* HfSSe, I substituting for S in a sheet, 14.3% I: GGA-PBEsol (remark: doubtful) work function 4.8 eV
* InSe, tin substituting for indium in a sheet, substituted fraction x = 1/24: GGA-PBE work function 4.3 eV
* CoCu [P2/m], (001) surface, 6.1 Å film: GGA-PBEsol work function 5.0 eV
* NiGe, (100) film, about 8 Å thick: optB86b-vdW work function 4.8 eV
* Ni₂AsBi(11-20) surface [P-6m2], film 3.8 angstroms in thickness: GGA-PBE work function 4.1 eV
* ThCr2Si2-type BaPd2As2 [I4/mmm], (100) surface, 6.8 Å film: GGA-PBE work function 3.7 eV
* Ge₂C₃ [R3m], 2D slab, thickness 1 layer: rev-vdW-DF2 (remark: doubtful) work function 4.8 eV
* ordered In₀.₅Ga₀.₅S, neutral gallium vacancy in a sheet, periodic cell with 36 atoms: GGA-PBE (remark: doubtful) work function 6.0 eV
* SnO, nitrogen substituting for oxygen in a sheet, substituted fraction x = 1/18: GGA-PBEsol work function 5.0 eV
* RuCoNi [P21/m], (100) surface, 8.7 Å film: RPBE work function 4.3 eV
* Hf₃S₄Se₂, neutral selenium vacancy (site 2 of 2) in a sheet, periodic cell with 27 atoms: GGA-PBE (remark: doubtful) work function 4.8 eV
* AlCu [P-6m2], (11-20) surface, 5.6 Å film: GGA-PBEsol work function 4.1 eV
* NiTeSe [P3m1], (11-20) surface, 9.3 Å film: GGA-PBE work function 4.8 eV
* TiRu₂Al(1 1 0) surface [P4/mmm], film 6.4 angstroms in thickness: GGA-PBE work function 4.7 eV
* Ta₂WMoSi₈(0 1 0) surface [Cmm2], film 4.0 angstroms in thickness: GGA-PBE work function 4.5 eV
* Si5C3Ge2 [C2], (100) surface, 3.8 Å film: GGA-PBEsol work function 4.9 eV
* SnCuO₂ [P4mm], 2D slab, thickness 1 layer: PBE+D3 (remark: doubtful) work function 5.1 eV
* ordered Zr₀.₅Ti₀.₅Se₂ [P2/m], 2D slab, 3 monolayers: PBE+D3(BJ) work function 5.4 eV
* Janus PtSSe [P3m1], 2D slab, 4 monolayers: LDA (remark: doubtful) work function 5.6 eV
* 2H-TaS2 [P63/mmc], sheet, 3 layers: GGA-PBE work function 6.0 eV [measured: TaS2 (P63/mmc): work function 5.6 eV]
* TiRuO₄(1 0 0) surface [P-42₁m], film 4.6 angstroms in thickness: r²SCAN work function 6.3 eV
* PtBi₂(1 0 0) surface [I4/mmm], film 5.1 angstroms in thickness: GGA-PBEsol work function 4.1 eV
* PtPdGeSi [Pmn21], (100) surface, 7.2 Å film: GGA-PBEsol work function 4.7 eV
* NbMoN₂(11-20) surface [P-6m2], film 4.4 angstroms in thickness: GGA-PBEsol work function 4.1 eV